When CdIn₂SnN₄ (I4̄2m, #121) is calculated with HSEsol, the average volume per atom is 15.1 Å^3/atom. When AcKSe₂ (R3̄m, #166) is calculated with r2SCAN+D3(BJ), the average volume per atom is 33.9 Å^3/atom. We ran sX-LDA on cubic Si₃N₄ (+2% equibiaxial strain in (111)) and found that its average volume per atom is 8.2 Å^3/atom. Measurements on unstrained Si3N4 (P63/m) find a volume of 10.40 Å³/atom (295 K, diffraction). When CsRbAuP (Ama2, #40) is calculated with LDA, the average volume per atom is 29.8 Å^3/atom.